Zn₃STe₂ in C222, -2.4% isotropic strain within the (001) plane; DFT-PBEsol; calculated energy gap: 1.05 eV
CrAl₅ in P6₃22, -0.75% isotropic strain within the (0001) plane; SCAN; density of electronic states g(E) within roughly 0.4 eV on either side of the Fermi level: 0.288 states/eV per atom
Ca2SrP2O8 in R-3m, +2.4% uniaxial strain along [0001]; r2SCAN+rVV10; E_strain: 3.944 meV per atom; tension-positive uniaxial stress: 4.501 GPa
dicesium tin hexaiodide in Fm3̄m; DFT-PBE; a-axis length: 12.04 Å; crystallographic density D_x: 4.358 g/cm³; nearest-neighbor distance averaged over all atoms: 3.210 Å [experiment: a = 11.628 Å (cubic vacancy-ordered perovskite, powder XRD)]